Simulation summary

* K2CuIn3Se6 [C2/c, no. 15]: PBE0 atomic volume 29.9 Å^3/atom [observed: volume 28.88 Å³/atom (293 K, diffraction)]
* rutile magnesium difluoride [P4_2/mnm, no. 136]: HSEsol length of lattice vector a 4.595 angstrom, c 3.034 angstrom [observed: a = 4.62 Å (tP6)]
* Ti3SiC2 (titanium carbosilicide) [P6_3/mmc, no. 194]: DFT (LDA) ΔEf -0.93 eV per atom
* rhombohedral diantimony tritelluride [R-3m, no. 166], on the r2SCAN+rVV10 structure: r²SCAN+rVV10 with independent particles and G0W0's gap (remark: at long wavelengths) refr. index 6.17, birefringence Δn 0.573 [observed: refractive index 9 (trigonal)]
* α-elemental chromium: HSEsol atomic volume 13.6 Å^3/atom [observed: volume 11.99 Å³/atom (diffraction)]
* Ca3Al2Si3O12 [Ia-3d]: RPBE optical permittivity ε_opt 3.21
* zabuyelite (dilithium carbonate): HSEsol optical permittivity ε_opt 2.31
* PdIn [Pm-3m, no. 221]: rev-vdW-DF2 atomic volume 17.6 Å^3/atom